Simulation summary

SevenNet-0 (machine-learned potential) gives PtCoNiSi6 [P3m1] a lowest q = 0 optical phonon frequency ν<sub>opt</sub> (minus sign if imaginary) of 35.06 cm⁻¹. MACE-MPA-0 (machine-learned potential) gives scheelite-type SrMoO4 [I41/a] (+4.5% shear strain between [001] and [110]) an energy relative to the unstrained structure of 2.876 meV per atom and a shear component of the stress tensor of 1.327 GPa. DFT (PBEsol) predicts that cubic MnAl [Pm-3m, no. 221] has a DOS within ~0.2 eV of E<sub>F</sub> of 0.998 states/eV per atom, a Fermi velocity averaged over the Fermi surface of 2.644 10⁵ m/s, a spin polarization near the Fermi level of -82.19 % and a maximum site-projected spin moment of 1.816 Bohr magnetons. In experiments on MnAl (τ, P4/mmm), the ordered moment is 1.94 μB (for Mn). DFT (PBEsol) gives Na2MoO3 [C2/m] a volume per atom of 11 A^3/atom. r2SCAN+rVV10 gives anti-CdCl2-type Cs<sub>2</sub>O [R-3m, no. 166] (remark: doubtful: it includes the strain energy of another functional's geometry) a ΔH<sub>f</sub> of -1.2 eV/atom. Measurements on it find a formation enthalpy of -346 kJ/mol, or -1.2 eV/atom (anti-CdCl2 type). DFT (PBEsol) predicts that tetragonal Ge<sub>2</sub>SiC [P-4m2, no. 115] (+1% biaxial strain in the (001) plane) has a strain along the (001) plane normal of -0.699 %. vdW-DF-cx predicts that monoclinic ScBN<sub>2</sub> [C2/m, no. 12] has a DOS within ~0.2 eV of E<sub>F</sub> of 0.116 states/eV per atom. vdW-DF-cx gives monoclinic ordered MoS<sub>1.25</sub>Te<sub>0.75</sub> [Pm, no. 6] a volume per atom of 21 A^3/atom. r2SCAN meta-GGA gives rock-salt GeSe [Fm-3m, no. 225] a B<sub>0</sub> of 60 GPa. Measurements on GeSe (Pnma) find a bulk modulus of 37.9 GPa. DFT-LDA predicts that CrMn2Si [Fm-3m] has a DOS within ~0.2 eV of E<sub>F</sub> of 0.859 states/eV per atom and a Fermi velocity averaged over the Fermi surface of 2.295 10⁵ m/s. WC gives orthorhombic LiInSe<sub>2</sub> [Pna2<sub>1</sub>, no. 33] (-3% biaxial strain in the (010) plane) a harmonic average of the effective mass of holes over crystal directions of 0.430 m0, an energy relative to the unstrained structure of 6.821 meV per atom and a ⟨σ<sub>∥</sub>⟩ (tension positive) of -1.285 GPa. CHGNet 0.3.0 (machine-learned potential) gives rhombohedral Hf<sub>3</sub>N<sub>2</sub> [R3m, no. 160] (+1.6% biaxial strain in the (10-10) plane) a volume per atom of 14 A^3/atom. DFT (PBE) predicts that cubic BaZrO3 [Pm-3m] has a computed band-gap energy of 3.2 eV. When it is measured, the band gap is 4.97 eV (powder, 295 K, diffuse reflectance). WC gives orthorhombic RuP<sub>2</sub> [Pnnm, no. 58] (on the lattice of FeP2) (remark: doubtful: the gap is so narrow that the bands may be crossed or inverted) a computed band-gap energy of 0.1 eV. In experiments on unstrained RuP2 (Pnnm), the optical gap is 0.8 eV (single crystal, 298 K, contains 0.85 wt% Sn from flux, optical absorption edge). r2SCAN meta-GGA predicts that orthorhombic Ba<sub>3</sub>HfTi<sub>2</sub>O<sub>9</sub> [Pmm2, no. 25] (-0.8% biaxial strain in the (001) plane) has a volume per atom of 13 A^3/atom. DFT (PBE) gives monoclinic Al<sub>2</sub>B<sub>3</sub>N<sub>3</sub>P<sub>2</sub> [Cm, no. 8] (at 10 GPa) a computed band-gap energy of 0.6 eV. PW91 predicts that a two-dimensional crystal of NiO<sub>2</sub> (+1.5% biaxial strain in its plane) has an IP of 8.1 eV. HSE06@PBE predicts that a two-dimensional crystal of Al<sub>5</sub>InTe<sub>3</sub>Se<sub>3</sub> (+2% biaxial strain in its plane) (remark: doubtful) has an IP of 5.7 eV. DFT (PBE) gives BaFCl [P4/nmm] a ΔH<sub>f</sub> of -3.3 eV/atom. DFT (PBE) gives tetragonal ordered Zr<sub>0.5</sub>Hf<sub>0.5</sub>O<sub>2</sub> [P-4m2, no. 115] (at 6 GPa) a lowest q = 0 optical phonon frequency ν<sub>opt</sub> (minus sign if imaginary) of 98.29 cm⁻¹. DFT (PBEsol) gives cubic SiGa [F-43m, no. 216] a DOS within ~0.2 eV of E<sub>F</sub> of 0.576 states/eV per atom and a Fermi velocity averaged over the Fermi surface of 7.702 10⁵ m/s. PET-OMAD-S (machine-learned potential) predicts that WMo2 [C2/m] (+1% biaxial strain in the (001) plane) has a volume per atom of 16 A^3/atom. DFT (PBEsol) gives rhombohedral ordered Sn<sub>0.1</sub>Ge<sub>0.9</sub> [R3m, no. 160] (-3.6% uniaxial strain along [1-100]) a unit-cell edge length c of 50.32 Å, a ρ of 5.441 g cm⁻³, a mean nearest-neighbour distance of 2.457 Å, a minimum first-shell distance around Ge of 2.443 Å and a longest center-to-vertex distance in the Ge coordination polyhedron of 2.638 Å. DFT (PBEsol) predicts that orthorhombic CaSbBr [Fdd2, no. 43] has a ρ of 4.454 g cm⁻³, a mean nearest-neighbour distance of 2.916 Å, a lattice parameter a of 3.770 Å, a lattice parameter b of 11.47 Å, a unit-cell edge length c of 16.68 Å and a ⟨d⟩ from the Ca site to its 8 NNs of 3.272 Å.